MACE-MPA-0 (machine-learned potential) predicts that Ta3Co2Mo4 (P-3m1) has an elastic tensor component C44 of 57.94 GPa, a polycrystalline Poisson's ratio ν (Hill average) of 0.377, a longitudinal acoustic velocity (polycrystalline average) of 4.940 km s⁻¹, a polycrystalline transverse sound velocity of 2.192 km s⁻¹ and a Debye temperature Θ_D from the average sound velocity of 295.6 K.
HSE06 hybrid DFT gives Ta2VScO8 (#3) (biaxial ε_∥ = +1.5%, (001) plane) a maximum spin magnetic moment on a single atom of 1.857 μ_B.
GW (G0W0 from r2SCAN) predicts that ZnLi2GeSe4 (#31) has a calculated minimum direct energy gap of 2.899 eV. In the lab, ZnLi2GeSe4 (monoclinic, Pc) shows a band gap of 1.86 eV.
PBEsol+DMFT predicts that Pt3Ni (P4/mmm) (+1.6% uniaxial strain along [001]) has a maximum long-time d-shell magnetic moment in the paramagnetic phase of 0.355 μ_B, a max. instantaneous d moment of 1.067 μ_B and a mass enhancement m*/m of 1.325.
DFT (PBEsol) gives MnB4 (Immm) (+1.5% biaxial strain in the (001) plane, other dimensions held) a calculated band-gap energy of 0.0 eV.
MS-PBEl predicts that UAg2O4 (#65) has an E_f of -1.6 eV atom⁻¹.
r2SCAN+D3(BJ) gives SnCl3F3Si (#12) a m_e* of 0.94 mₑ.
rev-vdW-DF2 gives WTiMo2Se8 (Imm2) an E_f of -0.7 eV atom⁻¹.
DFT-LDA gives Pb3Si (Pmma) a mean density of states in a window of roughly ±0.2 eV centred on E_F of 0.266 states/eV per atom.
r2SCAN+D3(BJ) gives C3H5NS2 (#2) (under 1.5 GPa) a m_e* of 2.52 mₑ.
HSE06 hybrid DFT predicts that Zn4IrMn (#12) has a mean density of states in a window of roughly ±0.4 eV centred on E_F of 0.165 states/eV per atom and a maximum spin magnetic moment on a single atom of 4.257 μ_B.
rVV10 predicts that CH8AsN3O4 (P21/c) has a volume per atom of 9 Å^3/atom. As measured, it has a volume of 9.58 Å³/atom (295 K, diffraction).
DFT (PBEsol) predicts that PtCoGe8 (#21) has an E_f of -0.1 eV atom⁻¹.
PET-OMat-S (machine-learned potential) gives NbYbO4 (#141) a volume per atom of 14 Å^3/atom.
HLE17 gives Li4HF3 (Pm-3m) (+1.5% uniaxial strain along [111]) (remark: doubtful: the differences between the cells may be largely numerical noise or rounding) a m_e* of 0.82 mₑ.
DFT (PBEsol) predicts that Cu6Rh2Mn (#12) has an E_f of 0.0 eV atom⁻¹.